r²SCAN gives IrNi3Si8 (space group Cmmm) (remark: doubtful: it includes the strain energy of another functional's geometry) a formation energy per atom of -0.40 eV/atom.
PET-OMat-S (machine-learned potential) predicts that LaFeO3 (space group Pnma) (+2.25% biaxial strain in the (010) plane) has a strain energy of 9.888 meV per atom and a mean in-plane stress σ∥ (positive = tensile) of 5.476 GPa.
optB88-vdW predicts that orthorhombic IrRh intermetallic (space group Pmmm, orthorhombic) (uniaxially strained by -1.5% along [001], zero transverse strain) has a calculated energy band gap of 0.00 eV.
r²SCAN gives cubic potassium bismuth niobium oxide (KBiNb₂O₆) (space group Fm-3m, cubic) an electronic density of states near the Fermi level (within about 0.2 eV) of 0.367 states/eV per atom.
PET-OMat-S (machine-learned potential) predicts that HfPt5 (space group F-43m) (at 10 GPa) has an average volume per atom of 16.2 Å³ per atom.
GGA-PBEsol predicts that a two-dimensional structure of Ni₂PClBr₂ (uniaxial ΔL/L0 = +3% along the in-plane direction orthogonal to a shortest lattice vector) has an electronic density of states near the Fermi level (within about 0.2 eV) of 0.416 states/eV per atom, an electron spin polarization in an energy window around EF of 7.31 %, a largest local spin magnetic moment μ_spin of 0.754 μ_B and a 2D uniaxial stress σ (positive in tension) of 1.540 N/m.
GGA-PBEsol predicts that cubic scandium nitride (uniaxially strained by +2.4% along [110], zero transverse strain) has a ⟨dNN⟩ of 2.232 Å, a minimum first-shell distance around N of 2.232 Å and a maximum first-shell bond length around nitrogen of 2.259 Å.
GGA-PBE predicts that hexagonal Ag₆CTe (space group P-6m2, hexagonal) has an average volume per atom of 19.7 Å³ per atom.
MACE-MPA-0 (machine-learned potential) gives rock-salt GeC (space group Fm-3m) an energy difference ΔE with respect to the P63mc phase of 839.8 meV per atom.
MACE-MPA-0 (machine-learned potential) gives monoclinic yttrium scandium tantalum oxide (YScTa₂O₈) (space group C2, monoclinic) a B0 of 156 GPa.
r²SCAN gives orthorhombic ruthenium nickel germanide (RuNiGe₂) (space group Pmc2₁, orthorhombic) (remark: doubtful) an electronic density of states near the Fermi level (within about 0.2 eV) of 0.157 states/eV per atom.
TPSS predicts that trigonal lanthanum yttrium oxide (space group P3m1, trigonal) (remark: doubtful: it includes the strain energy of another functional's geometry) has a formation energy per atom of -3.51 eV/atom.
r²SCAN gives orthorhombic rhenium boride (Re₃B) (space group Cmcm, orthorhombic) ((001) biaxial strain, ε = -1.5%) an average volume per atom of 12.2 Å³ per atom. In the lab, unstrained Re3B (Cmcm) shows a volume of 12.21 Å³/atom (diffraction).
optB88-vdW gives Na2YAuCl6 (space group Fm-3m) (at 2 GPa) a hole effective mass (harmonic mean over directions) of 0.721 m₀.
GGA-PBE predicts that monoclinic B₄N₃P (space group Cm, monoclinic) ((001) biaxial strain, ε = -1.5%) has an average volume per atom of 7.2 Å³ per atom.
GGA-PBEsol predicts that In2Ca2AsSb (space group P4mm) (on the lattice of Hg2Ca2AsSb) has an electronic density of states near the Fermi level (within about 0.2 eV) of 0.639 states/eV per atom.